Calculated properties

GGA-PBEsol run on Ta2NbC3 (I4/mmm) finished: lowest zone-centre optic mode frequency (negative when imaginary) = 137.0 cm^-1, phonon contribution to the basal-plane electrical resistivity at room temperature = 14.11 uOhm cm, phonon-induced electrical resistivity in the c direction at room temperature = 29.93 uOhm cm, electron-phonon coupling constant λ = 0.630, electron mean free path (EMFP) at room temperature = 5.703 nm
GW (G0W0 from PBE) run on CuAu-ordered In0.5Ga0.5P finished: computed minimum direct band gap = 1.622 eV; vs experimental value: In0.5Ga0.5P (alloy, F-43m): band gap = 1.9 eV (295 K)
optB88-vdW run on zinc-blende ZnS (F-43m) finished: computed band gap = 2.1 eV; vs experimental value: band gap = 3.66 eV (β)
PW91 run on ordered Mg0.5Zn0.5Te (R3m) finished: computed minimum direct band gap = 1.360 eV
GGA-PBEsol run on Li2AlZn (F-43m), superlattice with 1/1 periodicity finished: Poisson's ratio (Voigt–Reuss–Hill average) = 0.179, polycrystalline longitudinal sound velocity = 5.831 km/s, transverse acoustic velocity v_T in polycrystalline form = 3.647 km/s, θ_D^el = 490.6 K
r²SCAN run on PtCu2Al (Fm-3m) (remark: doubtful: the cell is unstable against strain in DFT) finished: elastic stiffness coefficient c11 = 166.2 GPa, elastic stiffness coefficient c12 = 189.4 GPa, elastic stiffness coefficient c44 = 94.70 GPa
GGA-PBEsol run on Ga2BAs2Sb (I-4m2) finished: elastic stiffness coefficient c44 = 49.90 GPa, Poisson's ratio (Voigt–Reuss–Hill average) = 0.264, Vickers hardness H_V from an empirical formula = 6.391 GPa, polycrystalline longitudinal sound velocity = 4.889 km/s, transverse acoustic velocity v_T in polycrystalline form = 2.767 km/s, θ_D^el = 331.4 K
GFN1-xTB (tight binding) run on cubic AlP, uniaxial strain ε = -1% along [001] finished: average volume per atom = 21 Å³/atom